When MgAg2SiSe4 (I-4) is calculated with PET-MAD-S 1.6 (machine-learned potential), the wavenumber of the lowest-lying optical phonon at the Brillouin zone centre (negative if imaginary) is 23.16 cm⁻¹.
We ran hybrid DFT (HSE06) on Mo2NiB2 (Immm) and found that its computed bandgap energy is 0.0 eV. In experiments on it, the band gap is 0 eV (metallic, no gap).
We ran r2SCAN+D3(BJ)+SOC on SnPt2Se6 (P-3m1) and found that its DOS near E<sub>F</sub> (about ±0.2 eV) is 0.085 states/eV per atom.
We ran DFT (r2SCAN) on LiBSiO<sub>4</sub> (I-4, no. 82) and found that its volume per atom is 9 Å3/atom. In the lab, it shows a volume of 9.29 Å³/atom (diffraction).
When YScAsTe (R3m, no. 160) is calculated with DFT (r2SCAN), the DOS near E<sub>F</sub> (about ±0.2 eV) is 0.529 states/eV per atom, the mean carrier speed at the Fermi energy is 3.602 10⁵ m/s, the intraband plasma frequency ω<sub>p</sub> (isotropic average) is 2.908 eV, the Drude ħω_p (ab-plane component) is 3.413 eV, the unscreened plasma frequency along c is 1.440 eV and the direction-averaged ρλ is 23.09 10⁻¹⁶ Ω m².
When Zn<sub>3</sub>GaAlSe<sub>6</sub> (R3m, no. 160) is calculated with r2SCAN+D4, the E<sub>f</sub> is -0.8 eV/atom.
When CaSiN2 (I-42d) is calculated with r2SCAN+rVV10, the volume per atom is 12 Å3/atom. As measured, CaSiN2 (Pbca) has a volume of 12.11 Å³/atom (150 K, diffraction).
When TiCo<sub>2</sub>Ni (Cmmm, no. 65) is calculated with PBEsol+DMFT, the maximum long-time d-shell magnetic moment in the paramagnetic phase is 0.441 μ_B, the maximum short-time (τ = 0) d-shell moment is 1.615 μ_B and the QP mass enhancement is 1.744.
We ran DFT (LDA) on ordered SiTe<sub>1.5</sub>S<sub>0.5</sub> (C2, no. 5) and found that its hole effective mass (harmonic mean over directions) is 0.770 m_e.
We ran hybrid DFT (HSE06) on Ba2Ag (I4/mmm) and found that its volume per atom is 45 Å3/atom.
When L12 AuNi<sub>3</sub> is calculated with HISS, the computed bandgap energy is 0.0 eV.
When Y<sub>10</sub>ZnIn (I4/mmm, no. 139) is calculated with SevenNet-0 (machine-learned potential), the E<sub>f</sub> is -0.2 eV/atom.
We ran DFT (PBEsol) on Ti<sub>4</sub>C<sub>2</sub>SbTe (P-6m2, no. 187) and found that its compression modulus is 152 GPa.
When chalcopyrite zinc germanium arsenide (biaxial ε<sub>∥</sub> = +1.2%, (110) plane) is calculated with DFT (PBEsol) (remark: doubtful: the gap is so narrow that the bands may be crossed or inverted), the computed minimum direct energy gap is 0.050 eV. As measured, unstrained ZnGeAs2 (chalcopyrite, I-42d) has a band gap of 1.16 eV.
We ran DFT (PBEsol) on RbLi2As (Fm-3m) (remark: doubtful: the cell is unstable against strain in DFT) and found that its C11 is 70.46 GPa, its C12 is 7.51 GPa and its C44 is -9.88 GPa.
When HfTaNbCu (F-43m, no. 216) is calculated with hybrid DFT (HSE06), the C44 is 73.89 GPa, the Poisson's ratio from the Hill-averaged bulk and shear moduli is 0.336, the longitudinal sound velocity v<sub>l</sub> (polycrystalline) is 4.355 km/s, the polycrystalline shear wave velocity is 2.163 km/s and the Debye temperature Θ<sub>D</sub> from the average sound velocity is 279.1 K.
When Au3Al (R-3m) is calculated with DFT (r2SCAN), the bulk resistivity at room temperature is 16 μΩ cm.
When YGaH6 (R-3m) is calculated with PET-OMat-S (machine-learned potential) (remark: without LO-TO splitting), the top zone-centre optical mode is 1537 cm⁻¹.
When CsBiS2 (R3m) is calculated with DFT (r2SCAN), the conduction-band effective mass is 0.26 m_e.
When Na<sub>2</sub>TlInBr<sub>4</sub> (P2/m, no. 10) (-3% strain applied along the [100] axis) is calculated with DFT (PBEsol) (remark: without LO-TO splitting), the top zone-centre optical mode is 155 cm⁻¹.
We ran DFT (PBEsol) on AlSiCN (P3m1, no. 156) and found that its Debye temperature Θ<sub>D</sub> from the average sound velocity is 1003 K.
When ordered InSe<sub>0.25</sub>S<sub>0.75</sub> (Cm, no. 8) is calculated with HSE06+D3(BJ), the compression modulus is 35 GPa.
When Mg6CuZn (I4/mmm) is calculated with PET-OMat-S (machine-learned potential), the compression modulus is 41 GPa.
When ZrPtSe2Te2 (P3m1) (+1.5% uniaxial strain along [11-20], other dimensions held) is calculated with optB88-vdW, the DOS near E<sub>F</sub> (about ±0.2 eV) is 0.226 states/eV per atom.